Computed values

When a sheet of CuAlAsI (space group No. 160) (number of layers: 4) is calculated with PBE+D3(BJ), the electronic density of states near the Fermi level (within about 0.2 eV) is 0.369 states/eV per atom.
When the (010) Ta2O5 surface (space group No. 59) (13.0 Å thick layer) is calculated with r²SCAN, the VBM depth below vacuum is 5.9 eV.
We ran LDA (VWN) on a sheet of 2H-WSSe (1-layer) and found that its reciprocal of the direction-averaged inverse hole effective mass is 0.472 m₀.
We ran PBE+D3 on B2 MgAu and found that its electronic density of states near the Fermi level (within about 0.2 eV) is 0.270 states/eV per atom and its average Fermi velocity is 12.98 10⁵ m/s.
When a neutral hafnium-site vacancy (next to 6 C) in Hf4C3N (space group No. 221) (32-site supercell) is calculated with r²SCAN, the mean radial shift ⟨Δr⟩ of the defect's first neighbours (negative if inward) is 0.075 Å and the maximum displacement of a host atom from its unrelaxed position is 0.075 Å.
When the (110) Li2ClF surface (space group No. 123) (16.5 Å thick layer) is calculated with PBEsol, the VBM depth below vacuum is 7.4 eV.
When Pb3Hf2TiO9 (space group P3m1) is calculated with PBEsol, the highest phonon frequency at q = 0 for the cell used in the calculation is 808.4 cm-1 and the reciprocal of the direction-averaged inverse hole effective mass is 0.659 m₀.
When a (11-20) film of BiSb (t ≈ 9 Å, outermost Sb atoms replaced with Sn) is calculated with PBE, the work function is 4.3 eV.
We ran rigid-ion Morse (force field) on MgSiO3 (space group No. 12) and found that its volume per atom is 9 Å3/atom. Experimentally, MgSiO3 (Pbca) has a volume of 10.41 Å³/atom (diffraction).
We ran LDA on LaH3 (space group Fm-3m) and found that its calculated energy band gap is 0.0 eV. Measurements on it find an optical gap of 1.87 eV.
When R-Nb2O5 is calculated with PBE (remark: doubtful: it includes the strain energy of another functional's geometry), the formation energy per atom is -2.7 eV atom⁻¹. Experiment gives Nb2O5 (phase not stated) a formation enthalpy of -462.96 kcal/mol (298 K).
We ran PBE+D3(BJ) on YMoSe3 (space group No. 156) and found that its net magnetization is 0.2 μB/atom.